crystal & space group & system & theory & remark & result & measured \\
\hline
Nb2Cu3Ni & P63/mmc & on the lattice of Nb2Cu3Al & DFT (r2SCAN) & - & density of electronic states g(E) within roughly 0.4 eV on either side of the Fermi level 1.034 states/eV per atom & - \\
Y$_{10}$CdAg & I4/mmm, No. 139 & - & hybrid DFT (HSE06) & - & density of electronic states g(E) within roughly 0.4 eV on either side of the Fermi level 1.224 states/eV per atom & - \\
La$_{2}$CoIr$_{3}$B$_{4}$C$_{2}$ & P4$_{2}$/mcm, No. 132 & - & DFT (r2SCAN) & - & density of electronic states g(E) within roughly 0.4 eV on either side of the Fermi level 0.529 states/eV per atom; energy relative to the ordered C222 structure -0.694 meV/atom & - \\
Co$_{5}$GaC$_{2}$ & Immm, No. 71 & +1% biaxial (001) strain at constant perpendicular cell length & DFT (r2SCAN) & doubtful: the cell isn't fully relaxed & density of electronic states g(E) within roughly 0.4 eV on either side of the Fermi level 0.615 states/eV per atom; spin polarization near E$_{F}$ -2.41 %; maximum local spin moment 1.905 μB; strain energy per atom 3.998 meV/atom; direction-averaged in-plane stress σ$_{ip}$ (positive for tension) 3.871 GPa & - \\
TaPtSi & Pnma, No. 62 & +1.5% (001) biaxial strain & HSE12 & - & density of electronic states g(E) within roughly 0.4 eV on either side of the Fermi level 0.343 states/eV per atom; strain energy per atom 7.298 meV/atom; direction-averaged in-plane stress σ$_{ip}$ (positive for tension) 5.368 GPa & - \\
CoAuCuBi$_{3}$ & P$\bar{3}$m1, No. 164 & under an applied pressure of 1.5 GPa & DFT-PBEsol & - & density of electronic states g(E) within roughly 0.4 eV on either side of the Fermi level 0.635 states/eV per atom & - \\
La$_{2}$Ni$_{17}$ & R$\bar{3}$m, No. 166 & constrained to the La$_{2}$Fe$_{17}$ lattice & DFT-PBEsol & - & density of electronic states g(E) within roughly 0.4 eV on either side of the Fermi level 1.484 states/eV per atom; spin polarization near E$_{F}$ -45.74 %; maximum local spin moment 0.495 μB & - \\
VCo4Ga3 & Cmmm & Cmmm order with 42% unlike pairs & r2SCAN+rVV10 & - & density of electronic states g(E) within roughly 0.4 eV on either side of the Fermi level 0.440 states/eV per atom; spin polarization near E$_{F}$ 32.20 %; maximum local spin moment 0.842 μB & - \\
NbCo$_{3}$NiAg & Cm, No. 8 & ordering with Cm symmetry, 42% of pairs unlike & DFT (r2SCAN) & - & density of electronic states g(E) within roughly 0.4 eV on either side of the Fermi level 0.901 states/eV per atom; spin polarization near E$_{F}$ -42.83 %; maximum local spin moment 1.772 μB & - \\
WV$_{3}$O$_{8}$ & P2/m, No. 10 & [010]–[001] shear strain: +1.2% & DFT-PBEsol & - & density of electronic states g(E) within roughly 0.4 eV on either side of the Fermi level 0.483 states/eV per atom; spin polarization near E$_{F}$ 62.87 %; maximum local spin moment 1.336 μB; strain energy per atom 0.572 meV/atom; tangential stress 1.506 GPa & - \\
ordered Ta$_{0.5}$Nb$_{0.5}$Pd$_{3}$ & P2$_{1}$/m, No. 11 & under an applied pressure of 2 GPa & DFT (r2SCAN) & - & density of electronic states g(E) within roughly 0.4 eV on either side of the Fermi level 0.522 states/eV per atom & - \\
Co2AlInO8 & P-1 & - & DFT (r2SCAN) & - & density of electronic states g(E) within roughly 0.4 eV on either side of the Fermi level 0.346 states/eV per atom; spin polarization near E$_{F}$ -96.61 %; maximum local spin moment 0.867 μB & - \\
FeCo$_{3}$Ru$_{4}$Ni$_{6}$ & Pm, No. 6 & - & DFT (r2SCAN) & - & density of electronic states g(E) within roughly 0.4 eV on either side of the Fermi level 1.169 states/eV per atom; spin polarization near E$_{F}$ -30.69 %; maximum local spin moment 3.071 μB & - \\
Pt$_{5}$Al$_{3}$ & Pbam, No. 55 & - & DFT (LDA) & - & density of electronic states g(E) within roughly 0.4 eV on either side of the Fermi level 0.290 states/eV per atom & - \\
indium(III) antimonide & Cmcm, No. 63 & [010]–[100] shear strain: +4.5% & hybrid DFT (HSE06) & - & density of electronic states g(E) within roughly 0.4 eV on either side of the Fermi level 0.336 states/eV per atom & - \\
MgCuO2 & Cmme, orthorhombic & - & rev-vdW-DF2 & - & density of electronic states g(E) within roughly 0.4 eV on either side of the Fermi level 0.283 states/eV per atom & - \\
Sr3Au6Zn3AlGa2 & F222 & -1.5% biaxial strain in the (010) plane & SOGGA & - & density of electronic states g(E) within roughly 0.4 eV on either side of the Fermi level 0.458 states/eV per atom & - \\
Mo$_{6}$Ru$_{7}$ & R$\bar{3}$m, No. 166 & - & HLE17 & - & density of electronic states g(E) within roughly 0.4 eV on either side of the Fermi level 1.208 states/eV per atom & - \\
Cu$_{9}$Cd$_{2}$Ge & P4/mmm, No. 123 & - & r2SCAN+SOC & - & density of electronic states g(E) within roughly 0.4 eV on either side of the Fermi level 0.257 states/eV per atom & - \\
LiZrPdGa & P$\bar{4}$3m, No. 215 & constrained to the LiZrPdAl lattice & mBEEF & - & density of electronic states g(E) within roughly 0.4 eV on either side of the Fermi level 0.266 states/eV per atom & - \\
USSe & Pnma & +1% uniaxial strain along [100] & DFT-PBEsol & - & density of electronic states g(E) within roughly 0.4 eV on either side of the Fermi level 1.929 states/eV per atom; spin polarization near E$_{F}$ 91.88 %; maximum local spin moment 1.793 μB; strain energy per atom 0.703 meV/atom; uniaxial stress (+ tensile, − compressive) 0.974 GPa & - \\
Mn2Ni2PdCu & I4/mmm & I4/mmm order with 67% unlike pairs & DFT (r2SCAN) & - & density of electronic states g(E) within roughly 0.4 eV on either side of the Fermi level 0.402 states/eV per atom; spin polarization near E$_{F}$ -24.80 %; maximum local spin moment 3.876 μB & - \\
Sc$_{6}$Mn$_{3}$AlGa$_{2}$C$_{3}$ & C2/m, No. 12 & - & MS-PBEl & - & density of electronic states g(E) within roughly 0.4 eV on either side of the Fermi level 0.366 states/eV per atom & - \\
Mn3Co4Ge & P4/mmm & - & DFT (r2SCAN) & - & density of electronic states g(E) within roughly 0.4 eV on either side of the Fermi level 0.688 states/eV per atom; spin polarization near E$_{F}$ 39.42 %; maximum local spin moment 3.333 μB; energy relative to the ordered I4/mmm structure 28.95 meV/atom & - \\
ScAg$_{2}$O$_{4}$ & I4$_{1}$/a, No. 88 & -2% (001) biaxial strain & DFT (r2SCAN) & doubtful: the average over energy may be far from the value at the Fermi level itself, and can even change the other way & density of electronic states g(E) within roughly 0.4 eV on either side of the Fermi level 0.501 states/eV per atom & - \\
Ga$_{13}$P$_{2}$ & R$\bar{3}$m, No. 166 & - & DFT (r2SCAN) & - & density of electronic states g(E) within roughly 0.4 eV on either side of the Fermi level 0.381 states/eV per atom & - \\
Ag$_{3}$AuSb$_{4}$Te$_{4}$ & P1, No. 1 & Cm atomic arrangement & DFT-PBEsol & - & density of electronic states g(E) within roughly 0.4 eV on either side of the Fermi level 0.301 states/eV per atom & - \\
Hf$_{5}$Ga$_{3}$ & P6$_{3}$/mcm, No. 193 & +1.6% biaxial (0001) strain at constant perpendicular cell length & DFT-PBEsol & - & density of electronic states g(E) within roughly 0.4 eV on either side of the Fermi level 0.815 states/eV per atom; strain energy per atom 9.631 meV/atom; direction-averaged in-plane stress σ$_{ip}$ (positive for tension) 5.026 GPa & - \\
Ti$_{4}$InAs$_{3}$ & P6$_{3}$/mmc, No. 194 & - & MVS & - & density of electronic states g(E) within roughly 0.4 eV on either side of the Fermi level 0.616 states/eV per atom & - \\
HfMo$_{3}$W$_{2}$N$_{6}$ & P3m1, No. 156 & - & DFT (r2SCAN) & - & density of electronic states g(E) within roughly 0.4 eV on either side of the Fermi level 0.381 states/eV per atom & - \\
AlB2-type chromium diboride & - & uniaxial ε_[0001] = +1%, ε$_{⊥}$ = 0 & DFT (LDA) & - & density of electronic states g(E) within roughly 0.4 eV on either side of the Fermi level 0.671 states/eV per atom; maximum local spin moment 1.447 μB & unstrained CrB2 (hexagonal C32 (AlB2-type), P6/mmm): ordered moment 0.5 μB (single crystal, for Cr, neutron scattering) \\
Fe$_{2}$Pd$_{3}$Au & P4/mmm, No. 123 & ↑↓↑↓ spin stacking of (100) planes & DFT (r2SCAN) & - & density of electronic states g(E) within roughly 0.4 eV on either side of the Fermi level 0.701 states/eV per atom; maximum local spin moment 3.311 μB & - \\